Computed values

stishovite (SiO₂), (101) surface plane, t_film = 9.0 Å
functional: PBEsol
surface energy γ: 2.18 J m⁻²
lab value: SiO2 (phase not stated): mean surface energy 0.287 J/m²

(112̄0) Rb₂NaMnH₆ surface [P3̄m1, trigonal], t_film = 5.9 Å
functional: HISS
calculated VBM–CBM gap: 2.76 eV

SrV₂O₅ [P2₁/m, monoclinic], neutral oxygen monovacancy (next to 3 V), 32-site supercell
functional: DD-r²SCANH
calculated maximum bandgap in the neighbourhood of the Fermi energy: 2.263 eV
calculated electronic gap between occupied and empty levels: 2.263 eV
total magnetic moment per cell: 0.000 μB
maximum atom-resolved spin moment: 0.801 μB

tetragonal YNbO₄ [I4₁/a, tetragonal]
functional: HLE16
50th-percentile optical transition energy: 7.719 eV

cubic CaSiO₃ perovskite [Pm3̄m, cubic], substitutional cobalt impurity at the calcium site, on 1 of 7 sublattice sites
functional: GAM
remark: doubtful: it includes the strain energy of another functional's geometry
substitutional energy: 6.55 eV

(001) ZrP₂O₇ surface [Pnnm, orthorhombic], t_film = 8.2 Å
functional: PBEsol
calculated VBM–CBM gap: 1.93 eV

beta-GaSe
functional: HSE06+D3(BJ)
calculated maximum bandgap in the neighbourhood of the Fermi energy: 1.771 eV
calculated electronic gap between occupied and empty levels: 1.771 eV
lab value: band gap 2.0 eV

Zn₂SeTe [I4̄2d, tetragonal]
functional: PBEsol
B_0: 57 GPa

Ta₆CoSn₂ [P31m, trigonal], substitutional lead impurity at the tin site, on 1 of 6 sublattice sites
functional: PBEsol
density of states within about 0.4 eV of the Fermi energy: 0.678 states/eV per atom

Sr₂Bi₂O₂Te₃ [C2/m, monoclinic]
functional: r²SCAN+D4
remark: doubtful
hole conductivity effective mass (directional harmonic mean): 0.421 m₀

PtNb₂S₄Se₂ [C2/m, monoclinic], neutral platinum-on-sulfur antisite (next to 3 Nb), 27-site supercell
functional: LDA
density of states within about 0.4 eV of the Fermi energy: 0.197 states/eV per atom

Ni₂Ge [P6̄2m, hexagonal], substitutional arsenic impurity at the germanium site (site 1 of 2), on 1 of 9 sublattice sites
functional: r²SCAN
substitutional energy: -0.01 eV

orthorhombic SiS₂ [Ibam, orthorhombic]
functional: r²SCAN+D3(BJ)
calculated maximum bandgap in the neighbourhood of the Fermi energy: 3.131 eV
calculated electronic gap between occupied and empty levels: 3.131 eV

Cu2I3 [Cc], (010) surface, 18.4 Å film
functional: PBEsol
surface energy γ: 0.17 J m⁻²

Hf₂WAl₂Ga [C2/m, monoclinic]
functional: HSE06
longitudinal wave velocity of the polycrystalline aggregate: 5.237 km/s
transverse wave speed c_T in a polycrystalline solid: 3.096 km/s
θ_D from the mean sound velocity: 394.6 K

H₄Hg₂N₂BrCl [Pmm2, orthorhombic]
functional: r²SCAN+D3(BJ)
Hill shear modulus: 9.52 GPa
Hill Young's modulus E_H: 26.16 GPa
mixing energy relative to H₂HgNCl and H₂HgNBr in the Pmma structure: 3.267 meV per atom
Poisson's ratio from the Hill-averaged bulk and shear moduli: 0.374
longitudinal wave velocity of the polycrystalline aggregate: 2.858 km/s
transverse wave speed c_T in a polycrystalline solid: 1.284 km/s

Ga4BP5 [R3m], (11-20) surface, 7.4 Å film
functional: PBEsol
surface energy γ: 0.73 J m⁻²

(100) Ti₂Pt₃Zn surface [C2/m, monoclinic], t_film = 12.3 Å
functional: HSE12
calculated VBM–CBM gap: 0.00 eV

(100) K₂S₃ surface [Cmc2₁, orthorhombic], t_film = 3.6 Å
functional: PBEsol
electron affinity: 2.92 eV

AlB₂N₃ [Pm, monoclinic], substitutional carbon impurity at the nitrogen site (site 4 of 6), on 1 of 36 sublattice sites
functional: M08-HX
calculated electronic gap between occupied and empty levels: 4.373 eV
total magnetic moment per cell: 1 μB
maximum atom-resolved spin moment: 0.361 μB

W₂IrPt [P4/mmm, tetragonal], neutral platinum monovacancy, 36-site supercell
functional: HSE06
density of states within about 0.4 eV of the Fermi energy: 0.465 states/eV per atom

TaSi2 [P3112], Ge substituting for Ta, 1 in 9
functional: LDA
remark: doubtful: the average over energy may be far from the value at the Fermi level itself, and can even change the other way
density of states within about 0.4 eV of the Fermi energy: 0.305 states/eV per atom

Zr3Ni4Ge4 [Immm]
functional: SG4
calculated VBM–CBM gap: 0.00 eV

V₆MoFe [P4/mmm, tetragonal]
functional: r²SCAN
unit cell dimension a: 4.178 Å
c: 5.955 Å

(111) Ca₂RuH₆ surface [Fm3̄m, cubic], t_film = 16.4 Å
functional: LDA
ionization potential (IP): 4.25 eV

SrZnAsF [P4/nmm, tetragonal]
functional: PBEsol
E_f: -1.91 eV/atom

WMo₃S₆Te₂ [Pm, monoclinic], substitutional iron impurity at the molybdenum site (site 1 of 3), on 1 of 6 sublattice sites
functional: rVV10
total magnetic moment per cell: 2 μB
maximum atom-resolved spin moment: 1.840 μB

ZnGaNO [Pmc2₁, orthorhombic], neutral zinc-on-gallium antisite, 32-site supercell, all Δμ = 0 relative to the elemental phases
functional: PET-OMat-S (machine-learned potential)
formation energy E_f: 1.61 eV

Ca₂PtPd₃Ga₄ [C222, orthorhombic], substitutional cadmium impurity at the gallium site (site 2 of 3), on 1 of 12 sublattice sites
functional: PET-OMat-S (machine-learned potential)
substitutional energy: 0.51 eV

ZnSi34C35 [R3]
functional: r²SCAN
maximum atom-resolved spin moment: 0.272 μB

WTiSiC₃ [P3m1, trigonal], substitutional nitrogen impurity at the carbon site (next to 1 Ti and 3 W), on 1 of 12 sublattice sites
functional: LDA
density of states within about 0.4 eV of the Fermi energy: 0.338 states/eV per atom

Fe₄Pd₄Ni₅, (100) slab, film thickness ~9 Å, plane indexed on the ordered lattice
functional: OFR2
calculated VBM–CBM gap: 0.00 eV